Computed values

| compound | symmetry | case | method | remark | result | experimental value |
|---|---|---|---|---|---|---|
| CdZn2S3 | I-4m2 | -1% biaxial strain in the (001) plane | PBE+D3(BJ) | - | V/N 21.2 Å³/atom | - |
| MoSeTe | - | sheet | DFT-LDA | - | calculated minimum direct energy gap 1.221 eV | - |
| HfTiVN3 | P3m1 | on the lattice of HfTiNbN3 | r2SCAN meta-GGA | - | N(E) within ~0.2 eV of E_F 0.531 states/eV per atom | - |
| Cu₃Co | Cmmm, No. 65 | - | PW91 | - | N(E) within ~0.2 eV of E_F 0.662 states/eV per atom; average Fermi velocity 3.499 10⁵ m/s; degree of spin polarisation around E_F -45.19 %; highest spin magnetic moment among all atomic sites 1.266 Bohr magnetons | - |
| SnGaSrH | P3m1, No. 156 | on the lattice of SrGaGeH | r2SCAN meta-GGA | - | calculated minimum direct energy gap 1.599 eV | - |
| Hg₃STe₂ | I4̄m2, No. 119 | - | MACE-MPA-0 (machine-learned potential) | - | formation energy -0.15 eV per atom | - |
| W₃CrC₂N₂ | Fmm2, No. 42 | +2.4% biaxial strain in the (001) plane, other dimensions held | DFT (PBE) | - | calculated band gap E_g 0.00 eV | - |
| BPO4 | P1 | -3% biaxial strain in the (001) plane | PET-MAD-S 1.6 (machine-learned potential) | - | V/N 9.5 Å³/atom | unstrained BPO4 (P3121): volume = 9.48 Å³/atom (diffraction) |
| ZnCdS₂ | P4̄m2, No. 115 | +1% uniaxial strain along [110] | PET-OMat-S (machine-learned potential) | - | V/N 23.1 Å³/atom | - |
| W4N3 | I4/mmm | - | DFT (PBEsol) | - | N(E) within ~0.2 eV of E_F 0.681 states/eV per atom | - |
| MoTaSeTe₃ | - | two-dimensional crystal, +2% uniaxial strain in its plane, at right angles to a shortest lattice vector | DFT (PBEsol) | doubtful | WF 4.88 eV | - |
| Cd₂SeTe | P6̄m2, No. 187 | - | DFT (PBE) | - | N(E) within ~0.2 eV of E_F 0.153 states/eV per atom; average Fermi velocity 3.736 10⁵ m/s | - |
| Al₃Ga₂CuO₈ | Cm, No. 8 | +2.25% shear strain between [001] and [010] | SevenNet-l3i5 (machine-learned potential) | - | strain energy 0.637 meV atom⁻¹; shear component of the stress tensor 1.315 GPa | - |
| Si₂GeSn | Pm, No. 6 | +4.5% biaxial strain in the (010) plane | GFN1-xTB (tight binding) | without LO-TO splitting | highest phonon wavenumber at q = 0 (without LO–TO splitting) 430 cm-1 | - |
| Zn₅S₄Te | R3m, No. 160 | - | DFT (PBE) | doubtful: the gap is so narrow that the bands may be crossed or inverted | calculated minimum direct energy gap 0.077 eV | - |
| NiPdCoFe | Pmmm, No. 47 | - | DFT (PBEsol) | - | V/N 11.8 Å³/atom | - |